With rVV10, we obtain for rhombohedral ordered Ta0.75Nb0.25Se2 (R-3m) a volume of 23 A^3/atom.
Calculations on tetragonal AgIn4AlTe8 (P-42m) with r2SCAN yield a volume of 35 A^3/atom.
Calculations on monoclinic Cd3TeS2 (C2) with r2SCAN yield a volume of 25 A^3/atom.
Calculations on orthorhombic ordered Mg0.2Cd0.8Se0.2Te0.8 (Imm2) with r2SCAN yield a volume of 33 A^3/atom.
Calculations on tetragonal Ag2LuGaSe4 (I-4) with PBE0 yield a volume of 27 A^3/atom.
With SevenNet-0 (machine-learned potential), we obtain for monoclinic Na2BiInS4 (P2/m) a volume of 23 A^3/atom.
Calculations on monoclinic YLuTa2O8 (C2) with HSE06 yield a volume of 12 A^3/atom.
With r2SCAN+rVV10, we obtain for tetragonal YRh2NiB (P4/mmm) a volume of 14 A^3/atom.
Calculations on wurtzite CdSe (uniaxial [11-20] strain of +1.5%) with PBEsol yield a volume of 28 A^3/atom. As measured, unstrained CdSe (P63mc) has a volume of 28.05 Å³/atom (diffraction).
With SOGGA, we obtain for tetragonal ordered BeS0.5Se0.5 (P-4m2) (under 3 GPa) a volume of 15 A^3/atom.
Calculations on trigonal BiSI (P3m1) with SevenNet-0+D3(BJ) (machine-learned potential) yield a volume of 31 A^3/atom. In experiments on BiSI (Pnma), the volume is 29.62 Å³/atom (diffraction).
With LDA, we obtain for rhombohedral Sn3N4 (R-3m) a volume of 13 A^3/atom.
Calculations on tetragonal NiZn4Cu2 (I4/mmm) with HSE06 yield a volume of 14 A^3/atom.
Calculations on trigonal Al3NPAs (P3m1) (under 16 GPa) with PBEsol yield a volume of 15 A^3/atom.
With r2SCAN+rVV10, we obtain for orthorhombic La4CdNiO4 (Cmmm) a volume of 21 A^3/atom.
Calculations on InGa2AlSb4 (I-4) (+1% uniaxial strain along [110]) with HSE06 yield a volume of 31 A^3/atom.